Computed values

crystal, symmetry, method, volume [Å³ per atom], measured
Al5W, "P6322, hexagonal", EAM (force field), 16.9, -
Rh (metallic rhodium), "Fm-3m, cubic", PBEsol, 13.5, volume 13.75 Å³/atom (diffraction)
ordered PbS0.8Se0.2, "C2/m, monoclinic", PBE, 27.6, -
CaSiGe, "R3m, rhombohedral", PET-OMat-S (machine-learned potential), 23.5, -
MoTaAs2I2, "Cm, monoclinic", PBE+D3(BJ), 22.4, -
GaIn2P2As, "Imm2, orthorhombic", MACE-MPA-0+D3(BJ) (machine-learned potential), 24.9, -
Si5C, "P3m1, trigonal", MEAM (force field), 16.9, -
HgZn2Cd9S12, "Cm, monoclinic", PET-OMat-S (machine-learned potential), 25.2, -
SnAuPtGe7, "P1, triclinic", PBEsol, 18.8, -
NiTiSi2, "Pmn21, orthorhombic", PBEsol, 12.7, -
HgSbS2Cl, Pnma, PET-OMat-S+D3(BJ) (machine-learned potential), 23.5, -
Al3ScO6, "R3, rhombohedral", PBEsol, 9.2, -
AuTe2I, Pmma, PET-OMat-S (machine-learned potential), 32.2, volume 30.24 Å³/atom (diffraction)
Al4GaAs3Sb2, "R3m, rhombohedral", r2SCAN, 25.5, -
Al6Sb5P, "Cm, monoclinic", MACE-MPA-0+D3(BJ) (machine-learned potential), 27.1, -
W2MoSi6, C2/m, PBE, 13.7, -